Within EAM (force field), PtPdAu6 (P4/mmm) (biaxial ε∥ = +1.2%, (001) plane) is found to have an elastic strain energy of 1.295 meV per atom and a mean in-plane stress σ∥ (positive = tensile) of 1.015 GPa. Within PET-MAD-S 1.6 (machine-learned potential), In3P2As (C222) is found to have an average volume per atom of 26.6 Å3/atom. Measurements on unstrained PbFCl (P4/nmm) find a volume of 20.40 Å³/atom (diffraction). matlockite (PbFCl) (P4/nmm) (-1.5% biaxial strain in the (001) plane) was studied in DFT (LDA), where its average volume per atom equals 19.0 Å3/atom. Sr2TiMoO6 (I4/m) (-3% uniaxial strain along [100]) was studied in CHGNet 0.3.0 (machine-learned potential), where its elastic strain energy equals 3.796 meV per atom and its axial stress under uniaxial loading (tensile positive) equals -3.465 GPa. Within DFT-PBEsol, MnCr2CoB2 (Cm) is found to have an average volume per atom of 8.7 Å3/atom. Within DFT-PBEsol, CrTi2HfN4 (P2/m) (+1.6% biaxial strain in the (001) plane) is found to have a density of states within about 0.2 eV of the Fermi energy of 0.501 states/eV per atom, a spin polarization around the Fermi energy of 10.38 % and a largest single-site spin moment (m_max) of 2.193 μ_B. When FeCoPdNi (alloy, Fm-3m) is measured, the saturation moment per atom is 1.453 μB (50 K, isothermal magnetization). FeCoPdNi (Pmmm) was studied in revPBE, where its magnetic moment equals 1.39 Bohr magnetons per atom. Within DFT-PBEsol, Ge2Si (I-4m2) is found to have an effective mass of electrons of 0.26 mₑ. Ti7NiSi8 (Cm) (at 8 GPa) was studied in DFT-PBE, where its longest Si–neighbour distance in the first coordination sphere equals 2.751 Å and its ΔV/V0 equals -5.096 %. CoAg (P4/nmm) was studied in MACE-MPA-0 (machine-learned potential), where its ΔHf equals 0.22 eV atom⁻¹. B1 HfN was studied in DFT-r2SCAN (remark: without LO-TO splitting), where its ω_max(Γ) equals 499 cm-1. Within SevenNet-l3i5+D3(BJ) (machine-learned potential), Pb2SnTiO6 (P4mm) is found to have a C44 of 49.67 GPa, a VRH Poisson's ratio of 0.286, a polycrystalline P-wave velocity of 4.778 km/s, a transverse elastic wave velocity in the polycrystal of 2.615 km/s and an elastic-constant Debye temperature TD of 365.5 K. Within MACE-MPA-0 (machine-learned potential), TaNb5N6 (P-6m2) is found to have an average volume per atom of 10.9 Å3/atom. Within DFT-r2SCAN, La2Lu2N3F3 (Pm) (biaxial ε∥ = +2%, (001) plane) is found to have a longest La–neighbour distance in the first coordination sphere of 2.736 Å and a strain perpendicular to the (001) plane of -1.899 %. Within DFT-PBEsol, MnS (P63/mmc) (on the lattice of NiS) is found to have an average nearest-neighbour interatomic distance of 2.341 Å and a mean Mn-site bond distance (CN = 8) of 2.391 Å. As measured, Al2CdS4 (tetragonal, I-4) at ambient pressure has a band gap of 4.2 eV (approximate). Within HSE06@PBE, Al2CdS4 (Fd-3m) (1.5 GPa) is found to have a theoretical bandgap energy of 3.52 eV.